{"formula": "BiSb3Te6", "sg": "Cm", "xc": "PBE+D3(BJ)", "lattice constant a [Å]": 15.33, "b [Å]": 4.263, "lattice constant c [Å]": 9.604}
{"formula": "tribarium silicate", "sg": "I4/mcm", "xc": "PBEsol", "lattice constant a [Å]": 7.220, "lattice constant c [Å]": 11.22, "experiment": "a = 7.302, c = 11.218 Å (diffraction)"}